Simulation summary

Calculations on tetragonal AlMoOF2 (#123) (at the lattice parameters of MoInOF2) with PBEsol (remark: doubtful) yield a net spin moment of 0.07 μB per atom.

Calculations on tetragonal Pt2CoFe (#123) with LDA yield a net spin moment of 1.35 μB per atom.

With TM, we obtain for UAl3 (Pm-3m) (remark: not the ground state) a net spin moment of 0.60 μB per atom.

Calculations on rhombohedral MnK2GeF6 (#148) (ε_biax = -1% in the (0001) plane) with PBEsol yield a net spin moment of 0.50 μB per atom.

With PBEsol, we obtain for SrCuMn2F8 (Cmmm) (on the lattice of SrCuFe2F8) a net spin moment of 0.75 μB per atom.

With r²SCAN, we obtain for ZrCo3 (Pm-3m) a net spin moment of 0.68 μB per atom.

Calculations on Sc2MnNi3 (Cmmm) (+1.6% uniaxial strain along [001], other dimensions held) with PBEsol yield a net spin moment of 0.66 μB per atom.

In experiments on Pt3Fe (disordered fcc, Fm-3m) at ambient pressure, the saturation moment per atom is 1 μB (disordered by cold working, low temperature). Calculations on L12 Pt3Fe (at p = 10 GPa) with PBEsol (remark: not the ground state) yield a net spin moment of 1.06 μB per atom.

With PBEsol+U, we obtain for rhombohedral HfCo2NiO6 (#146) (ε_biax = +1.6% in the (0001) plane) (remark: doubtful: the run may have ended in a false, metastable or unconverged electronic or spin state) a net spin moment of 0.38 μB per atom.

With r²SCAN+rVV10, we obtain for monoclinic Sn7Fe7F34 (#12) (at the lattice parameters of Fe7Pb7F34) a net spin moment of 0.71 μB per atom.

Calculations on Mg2CoCuO6 (R3) with LDA yield a net spin moment of 0.10 μB per atom.

Calculations on tetragonal Ni12CoSn3 (#123) with r²SCAN yield a net spin moment of 0.33 μB per atom.

With WC, we obtain for tetragonal GaFe2Si (#123) a net spin moment of 0.01 μB per atom.

With HSE06, we obtain for tetragonal Cu4Ni3Ru (#115) a net spin moment of 0.53 μB per atom.

Calculations on CoIn4Cu5 (P3m1) (on the lattice of CoAg4Cu5) with r²SCAN yield a net spin moment of 0.16 μB per atom.

With r²SCAN, we obtain for monoclinic ferric arsenate (#5) (at the lattice parameters of FePO4) a net spin moment of 0.00 μB per atom.

With SOGGA, we obtain for monoclinic Mn2Ca3N4 (#12) (magnetic moments reversed on every other (010) plane) a net spin moment of 0.00 μB per atom.

Calculations on PtCoGa (C2/m) with LDA yield a net spin moment of 0.33 μB per atom.

Calculations on Ag7Ni3 (C2/m) with r²SCAN yield a net spin moment of 0.18 μB per atom.

Calculations on cubic CrInCs2I6 (#225) with r²SCAN+SOC (remark: not the ground state) yield a net spin moment of 0.30 μB per atom.

Calculations on monoclinic Al2NiS4 (#12) with r²SCAN yield a net spin moment of 0.00 μB per atom.

With PBEsol, we obtain for cubic Cd3V (#221) (uniaxial strain ∥ [110]: -1%) (remark: not the ground state; doubtful: the cells may be in different spin or electronic states, so their differences needn't come from the stated change) a net spin moment of 0.00 μB per atom.

Calculations on tetragonal Fe2Ca3O5Br2 (#139) with HSE06+D3(BJ) yield a net spin moment of 0.83 μB per atom.

Calculations on tetragonal Ga2AgRh4Fe (#123) with PBEsol+SOC yield a net spin moment of 0.57 μB per atom.

With r²SCAN, we obtain for VHfTaO6 (P42nm) a net spin moment of 0.22 μB per atom.

Experiment gives NiFe (alloy, Fm-3m) a saturation moment per atom of 1.64 μB (magnetic induction). With r²SCAN, we obtain for orthorhombic NiFe (#51) a net spin moment of 1.76 μB per atom.

Calculations on trigonal Ga2Co3Mn (#164) (uniaxial strain ∥ [1-100]: +1.2%) with r²SCAN yield a net spin moment of 0.82 μB per atom.

Calculations on monoclinic VBa2O3 (#12) (at the lattice parameters of Sr2VO3) with AM05 yield a net spin moment of 0.00 μB per atom.

Calculations on orthorhombic Ni6PdPt2Mn3 (#25) with HSE06 yield a net spin moment of 1.44 μB per atom.

Calculations on tetragonal Al2Ir2FeMnNb2 (#115) with PBEsol yield a net spin moment of 0.11 μB per atom.

With WC, we obtain for MnFeGe (P63/mmc) a net spin moment of 0.89 μB per atom.

Calculations on Mo2Ni3Au3 (Pmmn) (on the lattice of Mo2Pd3Au3) with r²SCAN yield a net spin moment of 0.37 μB per atom.